Computed values

According to r2SCAN meta-GGA, orthorhombic ZrGa2 (space group #65) has a volume of 17.7 Å3/atom. Experiment gives it a volume of 17.69 Å³/atom (diffraction).